1. In4Si2O8(OH)F3 (Pc): hybrid DFT (HSE06) computed least direct gap 4.54 eV
2. CaY$_{2}$O$_{4}$ (Fd-3m, cubic): HSEsol computed least direct gap 5.92 eV, density 4.35 g/cm³, energy above competing phases 56 meV/atom
3. BaMnTeO$_{6}$ (P312, trigonal): hybrid DFT (HSE06) computed least direct gap 4.27 eV
4. ordered Mg$_{0.25}$Cd$_{0.75}$Se (Pmn2$_{1}$, orthorhombic): hybrid DFT (HSE06) computed least direct gap 2.10 eV
5. Cu$_{2}$ZnSiSe$_{2}$S$_{2}$ (C2, monoclinic): hybrid DFT (HSE06) computed least direct gap 2.05 eV, density 4.64 g/cm³, energy above competing phases 11 meV/atom
6. Tb2TeS2 (Immm): hybrid DFT (HSE06) (remark: 4f levels left out) computed least direct gap 2.87 eV, computed band gap with spin-orbit coupling 2.38 eV
7. Ca$_{2}$ZnAsN (P2$_{1}$/m, monoclinic): hybrid DFT (HSE06) computed least direct gap 1.65 eV, computed band gap with spin-orbit coupling 1.45 eV
8. KInSe$_{2}$ (I4/mcm, tetragonal): hybrid DFT (HSE06) computed least direct gap 2.73 eV, computed band gap with spin-orbit coupling 2.59 eV; vs experiment: KInSe2 (C2/c): optical gap = 2.71 eV (at an unstated temperature, from a Tauc plot of absorption, on a film)
9. ordered Hg$_{0.25}$Zn$_{0.75}$Te (Pmn2$_{1}$, orthorhombic): hybrid DFT (HSE06) computed least direct gap 1.65 eV
10. Ba$_{2}$CuO$_{3}$ (Immm, orthorhombic): r2SCAN+rVV10 computed least direct gap 1.02 eV, computed band gap with spin-orbit coupling 0.87 eV
11. CaAl$_{2}$Se$_{4}$ (Fddd, orthorhombic): hybrid DFT (HSE06) computed least direct gap 3.91 eV, density 3.84 g/cm³, energy above competing phases -20 meV/atom
12. CuZn$_{3}$InS$_{5}$ (P1, triclinic): hybrid DFT (HSE06) computed least direct gap 2.15 eV, computed band gap with spin-orbit coupling 2.14 eV